Computed values

Ruddlesden-Popper Zr2Ba3S7 [No. 136]
functional: revTPSS
heat of formation: -2.00 eV atom⁻¹

W2BiEuO9 [No. 62]
functional: PBE+D3
magnetic moment per atom: 0.46 Bohr magnetons per atom

FeB-type HfSi [Pnma]
functional: PBE0
a: 6.881 Å
unit-cell parameter b: 3.772 Å
lattice parameter c: 5.226 Å
expt.: a = 6.889, b = 3.772, c = 5.223 Å (diffraction, on the paper's own axes)

monoclinic CuO
functional: vdW-DF2
magnetic moment per atom: 0.00 Bohr magnetons per atom

β-K2SO4
functional: HSE06+D3
cell volume per atom: 14.9 Å³ per atom
expt.: volume 15.22 Å³/atom (100 K, diffraction)

V4KO10 [No. 63]
functional: optB86b-vdW
remark: in its own antiferromagnetic order
magnetic moment per atom: 0.00 Bohr magnetons per atom

Ta2Sn2O7 [No. 227], r2SCAN-optimized structure
functional: HSE06
calculated energy band gap: 2.31 eV

rock-salt KCl [No. 225]
functional: vdW-DF3-opt2
remark: without LO-TO splitting
highest optical phonon frequency at Γ: 152 1/cm
expt.: highest zone-centre phonon 145.4 cm⁻¹

diopside (MgCaSi2O6)
functional: revPBE+D3
high-frequency dielectric constant: 3.01

fluorite-type TiH2
functional: MS2
cell volume per atom: 7.1 Å³ per atom
expt.: volume 7.42 Å³/atom (diffraction)

CoBr2 [No. 164]
functional: r2SCAN+U+rVV10
Co spin moment: 2.67 μ_B
expt.: ordered moment 2.8 μB (for Co, by neutron diffraction)

Zn3As2 [No. 137]
functional: HSE06
calculated energy band gap: 0.58 eV
expt.: Zn3As2 (α): band gap 0.93 eV (298 K)